First-principles data

## CuNi5Al2 (space group I4/mmm)
GGA-PBEsol results
V/N: 11 Å³/atom

## Mg3Zn4Se7 (space group R3m)
PET-MAD-S 1.6 (machine-learned potential) results
arithmetic mean of the Voigt and Reuss shear moduli: 23.16 GPa
polycrystalline Young's modulus (Hill): 60.75 GPa
elastic stiffness c11: 91.26 GPa
elastic stiffness c12: 36.94 GPa
elastic stiffness c13: 31.50 GPa
elastic stiffness c33: 101.5 GPa

## C7H7NO3S (space group P-1)
rVV10 results
minimum optical phonon frequency ω_min at the Γ point (imaginary modes negative): 37.90 1/cm

## Sc4SiGe3 (space group Cm)
HSE06 hybrid DFT results
formation energy per atom: -0.9 eV/atom

## V2MoO8 (space group Cmm2), (010)-plane biaxial strain: +2%
r2SCAN meta-GGA results
mh* (harmonic average over directions): 2.072 m₀
E(ε) − E(0): 5.177 meV/atom
mean in-plane normal stress in the tension-positive convention: 3.325 GPa

## FeCoPdNi (space group P2/m), (001)-plane biaxial strain: +1%
GGA-PBEsol results
net magnetic moment μ: 1.4 μB/atom
expt.: unstrained Fe0.25Co0.25Ni0.25Pd0.25 (alloy, Fm-3m): saturation moment per atom 1.458 μB (50 K, isothermal magnetization curve)

## CsKMoBr6 (space group F-43m), cell parameters taken from CsKUBr6
HSE06 hybrid DFT results
net magnetic moment μ: 0.2 μB/atom

## Cd5Be3S7Te (space group Cm), under uniaxial strain of -3% in the [010] direction
r2SCAN meta-GGA results
V/N: 21 Å³/atom

## Mn4Fe3Pt (space group Fmmm), cell parameters taken from Mn4Fe3Ni
r2SCAN meta-GGA results
net magnetic moment μ: 1.7 μB/atom

## Sb4O3 (space group R-3m)
HSE06 hybrid DFT results
calculated energy gap: 0.0 eV

## hexagonal CdTe, (10-10)-plane biaxial strain: +1.6%
bond-order (force field) results
E(ε) − E(0): 3.365 meV/atom
mean in-plane normal stress in the tension-positive convention: 0.983 GPa

## In3GaO (space group Pm-3m), cell parameters taken from Y3GaO
GGA-PBEsol results
⟨dNN⟩: 2.513 Å
mean distance between the indium site and the 2 closest atoms: 2.321 Å

## cubic Pt3Al, (110)-plane biaxial strain: -1.6%
GGA-PBEsol results
density of states within about 0.2 eV of the Fermi energy: 0.635 states/eV per atom
⟨vF⟩: 3.935 10⁵ m/s
E(ε) − E(0): 10.44 meV/atom
mean in-plane normal stress in the tension-positive convention: -7.184 GPa

## MoAgCl6 (space group R-3)
HSE06 hybrid DFT results
remark: doubtful: the run may have ended in a false, metastable or unconverged electronic or spin state
highest spin magnetic moment among all atomic sites: 1.030 μ_B

## Sc6AlGaO (space group I-4m2)
SevenNet-0 (machine-learned potential) results
V/N: 19 Å³/atom

## ZnGaF5 (space group Immm), +1.5% uniaxial strain along [100]
GGA-PBEsol results
electron band mass: 0.42 m₀

## Ti2Ni12Si7 (space group P-3)
MACE-MPA-0 (machine-learned potential) results
remark: without LO-TO splitting
maximum zone-center phonon frequency (no LO-TO splitting): 384 1/cm

## Pb2AlBiO6 (space group Fm-3m)
r2SCAN meta-GGA results
calculated direct band gap: 0.640 eV

## tetragonal MnN
PBEsol+DMFT results
highest long-lived on-site d-electron moment in the paramagnetic (PM) phase: 3.716 μ_B
largest instantaneous d-shell moment m_inst: 3.891 μ_B

## Ta5Ru (space group Cmmm)
HISS+SOC results
V/N: 17 Å³/atom

## FePd3Ni4 (space group Immm)
PET-OMat-S (machine-learned potential) results
arithmetic mean of the Voigt and Reuss shear moduli: 71.63 GPa
polycrystalline Young's modulus (Hill): 176.9 GPa
Voigt-Reuss-Hill Poisson ratio ν_VRH: 0.235
longitudinal sound velocity vl (polycrystalline): 4.556 km/s
transverse elastic wave velocity in the polycrystal: 2.682 km/s
elastic Debye temperature θD: 379.2 K

## ReSnTeS2Se (space group Cm), (010)-plane biaxial strain: -3%
PET-OMAD-S (machine-learned potential) results
V/N: 23 Å³/atom

## MoP2 (space group C2/m), +2.4% uniaxial strain along [001], other dimensions held
r2SCAN meta-GGA results
density of states within about 0.2 eV of the Fermi energy: 0.209 states/eV per atom
E(ε) − E(0): 9.556 meV/atom
axial stress under uniaxial loading (tensile positive): 8.596 GPa

## Te (space group P3121), -1.2% uniaxial strain along [0001]
PBEsol+D3 results
remark: doubtful: it relaxed to a cell whose proportions differ from the given one's by over 8%
V/N: 31 Å³/atom
expt.: unstrained Te (P3221): volume 33.77 Å³/atom (diffraction)